When PbBa4C3 (C2/m, monoclinic) is calculated with DFT-HSE06, the calculated band gap is 0.52 eV.
In experiments on MgSnO3 (phase not stated), the optical gap is 3.38 eV (film, direct allowed, spray-deposited from 1:1 Mg:Sn solution, annealed at 500 C, Tauc plot). We ran DD-RSH-CAM with spin-orbit coupling on ilmenite-type magnesium metastannate (R-3, rhombohedral) and found that its calculated band gap is 6.13 eV.
We ran r2SCAN+rVV10 on ZnPdGa2Te5 (P3m1) and found that its calculated band gap is 0.00 eV.
We ran DFT-HSE06 on double perovskite AlLiK2H6 and found that its calculated band gap is 3.51 eV.
We ran DFT-HSE06 on thorium diselenide (ThSe2) (Pnma, orthorhombic) and found that its calculated band gap is 1.23 eV.
We ran r2SCAN+rVV10 on WRuNbTe6 (Pmn21, orthorhombic) and found that its calculated band gap is 0.00 eV.
As measured, Fe2BiLaO6 (orthorhombic perovskite, Pnma) has a band gap of 2.17 eV (ceramic, UV-Vis-NIR diffuse reflectance). When Fe2BiLaO6 (Pmc21, orthorhombic) is calculated with DFT-HSE06, the calculated band gap is 3.58 eV.
When AlCsTe2 (C2/c, monoclinic) is calculated with r2SCAN+rVV10, the calculated band gap is 2.38 eV.
We ran DFT-HSE06 on Bi2Ba4O (I4mm, tetragonal) and found that its calculated band gap is 1.07 eV.
We ran r2SCAN+rVV10 on BeSi2Sb2 (C2/c, monoclinic) and found that its calculated band gap is 0.20 eV.
We ran DFT-r2SCAN on CaLiP (P63/mmc, hexagonal) and found that its calculated band gap is 1.54 eV.
We ran DFT-HSE06 on Zr2Sc6S9 (P-31m, trigonal) and found that its calculated band gap is 0.00 eV.